| Compound | Space group | Case | Functional | Remark | Result | experiment |
|---|---|---|---|---|---|---|
| Ti3Zn2Ga | P4/mmm | +1.5% biaxial strain in the (001) plane | r²SCAN | - | lattice constant a 2.856 Å; lattice constant c 11.31 Å; density 6.192 g/cm³; mean distance to the nearest neighbour 2.760 Å; shortest distance from Ti to its first shell of neighbours 2.750 Å; longest distance from Ti to its first shell of neighbours 2.856 Å | - |
| Nb2MoTaTi2C6 | C2, #5 | -1.5% isotropic strain within the (001) plane | r²SCAN | - | lattice constant a 5.314 Å; lattice constant b 9.213 Å; lattice constant c 5.433 Å; density 8.327 g/cm³; mean distance to the nearest neighbour 2.169 Å; shortest distance from Ti to its first shell of neighbours 2.156 Å | - |
| La2NiZn | Amm2 | at 1.5 GPa | PBEsol | - | lattice constant a 4.410 Å; lattice constant b 3.877 Å; lattice constant c 10.89 Å; density 7.171 g/cm³; mean distance to the nearest neighbour 2.739 Å; shortest distance from Ni to its first shell of neighbours 2.550 Å | - |
| MgO | P42/mnm, #136 | - | HSE06 | - | lattice constant a 5.505 Å; lattice constant c 3.261 Å; density 2.709 g/cm³; mean distance to the nearest neighbour 1.951 Å | MgO (periclase, Fm-3m): density 3.56 g/cm³ (listed as specific gravity) |
| ordered Hf0.5Zr0.5V5 | C2/m, #12 | - | r²SCAN | - | lattice constant a 8.991 Å; lattice constant b 6.166 Å; lattice constant c 6.790 Å; density 7.287 g/cm³; mean distance to the nearest neighbour 2.518 Å; β of the conventional cell 109.4 ° | - |
| Au2RbCsI2F4 | Cm, #8 | - | PBEsol | doubtful | lattice constant a 9.919 Å | - |
| BeCdHgS3 | P3m1 | - | PBEsol | - | lattice constant a 3.874 Å; lattice constant c 9.770 Å; density 5.469 g/cm³; mean distance to the nearest neighbour 2.300 Å | - |
| CoSc2Mg2 | I4/mmm, #139 | - | r²SCAN | - | lattice constant a 3.198 Å; lattice constant c 19.83 Å; density 3.234 g/cm³; mean distance to the nearest neighbour 2.884 Å; mean distance from Co to its 8 nearest neighbours 2.720 Å | - |
| Ba4AsP11 | P1 | - | HSE06 | - | lattice constant a 6.540 Å; lattice constant b 7.874 Å; lattice constant c 8.223 Å; density 3.920 g/cm³; mean distance to the nearest neighbour 2.459 Å | - |
| Cu5Co | P4/mmm, #123 | +1.5% [001] uniaxial strain | r²SCAN | - | lattice constant a 2.476 Å; lattice constant c 11.18 Å; density 9.130 g/cm³; mean distance to the nearest neighbour 2.476 Å; shortest distance from Co to its first shell of neighbours 2.476 Å; longest distance from Co to its first shell of neighbours 2.563 Å | - |
| SiP | C2/m | - | r2SCAN+rVV10 | - | lattice constant a 15.84 Å; lattice constant b 3.525 Å; lattice constant c 9.345 Å; density 2.368 g/cm³; mean distance to the nearest neighbour 2.266 Å; β of the conventional cell 107.7 ° | SiP (Cmc21): density 2.4 g/cm³ (powder) |
| AlTa2C MAX phase | - | - | r²SCAN | - | lattice constant a 3.075 Å; lattice constant c 13.93 Å; density 11.67 g/cm³; mean distance to the nearest neighbour 2.344 Å | a = 3.079, c = 13.854 Å (polycrystal, experiment), density 11.82 g/cm³ (theoretical density from lattice parameters) |
| cubic antiperovskite SnBa3O | - | - | r²SCAN | - | lattice constant a 5.465 Å; density 5.562 g/cm³; mean distance to the nearest neighbour 2.959 Å | a = 5.448 Å (diffraction) |
| V4C2PS | P-6m2, #187 | - | r²SCAN | - | lattice constant a 3.091 Å; lattice constant c 10.75 Å; density 5.432 g/cm³; mean distance to the nearest neighbour 2.152 Å | - |
| InZr2C | R-3m, #166 | - | r²SCAN | - | lattice constant a 3.360 Å; lattice constant c 22.53 Å; density 6.995 g/cm³; mean distance to the nearest neighbour 2.521 Å | InZr2C (P63/mmc): density 7.1 g/cm³ (theoretical density from lattice parameters) |
| W2Co3Al | Cmmm | -1.2% biaxial strain in the (001) plane | r²SCAN | - | lattice constant a 4.168 Å; lattice constant b 12.84 Å; lattice constant c 2.731 Å; density 12.98 g/cm³; mean distance to the nearest neighbour 2.416 Å; shortest distance from Al to its first shell of neighbours 2.317 Å | - |
| Al5PBi2Sb2 | R3m, #160 | +0.8% isotropic strain within the (0001) plane | r²SCAN | - | lattice constant a 4.355 Å; lattice constant c 52.81 Å; density 4.752 g/cm³; mean distance to the nearest neighbour 2.610 Å; shortest distance from Bi to its first shell of neighbours 2.702 Å; longest distance from Bi to its first shell of neighbours 2.742 Å | - |
| Bi2CdSiN4 | I-42m, #121 | pressure: 10 GPa | r²SCAN | - | lattice constant a 4.975 Å; lattice constant c 9.669 Å; density 8.526 g/cm³; mean distance to the nearest neighbour 1.948 Å; mean distance from the Bi site to its 4 nearest neighbours 2.315 Å | - |
| CdZnSr4P2As2 | Pm, #6 | - | r²SCAN | - | lattice constant a 7.672 Å; lattice constant b 4.272 Å; lattice constant c 9.218 Å; density 4.247 g/cm³; mean distance to the nearest neighbour 2.652 Å; β of the conventional cell 106.7 ° | - |
| RbKAu2S2 | Amm2 | - | r²SCAN | - | lattice constant a 6.666 Å; lattice constant b 6.496 Å; lattice constant c 8.037 Å; density 5.559 g/cm³; mean distance to the nearest neighbour 2.646 Å; mean distance from S to its 2 nearest neighbours 2.319 Å | - |
| TaCs3S2Se2 | Fmm2, #42 | -2% isotropic strain within the (001) plane | HSE06 | - | lattice constant a 10.56 Å; lattice constant b 13.13 Å; lattice constant c 9.001 Å; density 4.269 g/cm³; mean distance to the nearest neighbour 2.746 Å; shortest distance from S to its first shell of neighbours 2.251 Å | - |
| Ir7Ti | Fm-3m, #225 | - | r²SCAN | - | lattice constant a 7.693 Å; density 20.33 g/cm³; mean distance to the nearest neighbour 2.720 Å; shortest distance from Ir to its first shell of neighbours 2.720 Å; longest distance from Ir to its first shell of neighbours 2.720 Å | - |
| Al2In2P3As | R3m, #160 | +1.5% isotropic strain within the (0001) plane | HSE06 | - | lattice constant a 4.113 Å; lattice constant c 39.56 Å; density 3.880 g/cm³; mean distance to the nearest neighbour 2.452 Å; shortest distance from In to its first shell of neighbours 2.534 Å; longest distance from In to its first shell of neighbours 2.624 Å | - |
| BiAl2SbO8 | Cmmm, #65 | - | HSE06 | - | lattice constant a 6.356 Å; lattice constant b 6.483 Å; lattice constant c 6.158 Å; density 6.711 g/cm³; mean distance to the nearest neighbour 1.935 Å | - |